- TiRhAs [#216]: WC computed energy gap 0.82 eV
- CaCd$_{2}$Zn$_{2}$Se$_{5}$ [#160]: DFT-HSE06 mass density 4.733 g/cm^3, ⟨d$_{NN}$⟩ 2.562 Å, lattice constant a 4.249 Å, c 53.22 Å, mean distance between the Se site and its first-shell neighbors 2.613 Å
- Bi$_{2}$S$_{3}$ [#114]: SevenNet-l3i5 (machine-learned potential) V/N 31.1 Å³ per atom [experiment: Bi2S3 (Pnma): volume = 25.36 Å³/atom (diffraction)]
- MnFe2Pt3 [P4/mmm]: DFT (LDA) (remark: not the ground state; doubtful: it includes the strain energy of another functional's geometry) ΔE$_{f}$ 0.02 eV/atom
- Sc3SiN [P4/mbm]: MS-B86bl average DOS within approximately ±0.4 eV of the Fermi level 0.704 states/eV per atom
- Ga$_{2}$AlPAs$_{2}$ [#156], under an applied pressure of 4 GPa: DFT-HSE06 computed min. direct gap 2.317 eV
- MgGeAsP [#24]: DFT-PBEsol direction-averaged hole mass m$_{h}$ (harmonic mean) 0.209 m0, arithmetic mean of the Voigt and Reuss shear moduli 27.41 GPa, VRH Young's modulus 71.68 GPa, maximum zone-centre vibrational frequency of the computational cell 362.5 cm-1, energy of mixing ΔE$_{mix}$ (reference states: MgGeP$_{2}$ and MgGeAs$_{2}$, both in space group I$\bar{4}$2d) 3.925 meV/atom, Poisson's ratio ν$_{H}$ in the Hill approximation 0.308
- PbSi$_{5}$ [#44]: PET-OMAD-S (machine-learned potential) (remark: without LO-TO splitting) top zone-centre optical mode 484 cm-1
- ordered W$_{0.4}$Mo$_{0.6}$N [#187]: PET-MAD-S 1.6 (machine-learned potential) (remark: without LO-TO splitting) top zone-centre optical mode 514 cm-1
- RbMgTlF$_{4}$ [#107]: DFT-PBEsol static dielectric constant κ 15.6
- Sn$_{3}$Mg$_{3}$Se$_{5}$Te [#156]: DFT-HSE06 computed energy gap 1.23 eV
- orthorhombic perovskite LaYO$_{3}$: GW (G0W0 from PBEsol) computed min. direct gap 7.481 eV